Simulation summary

SiP [P-3m1] / rev-vdW-DF2 / volume 20.5 Å³/atom [measured: SiP (Cmc21): volume 20.64 Å³/atom (293 K, diffraction)]
rhombohedral CuNiGe4 [No. 166] / HISS (remark: doubtful: it relaxed to a cell whose proportions differ from the given one's by over 8%) / volume 16.1 Å³/atom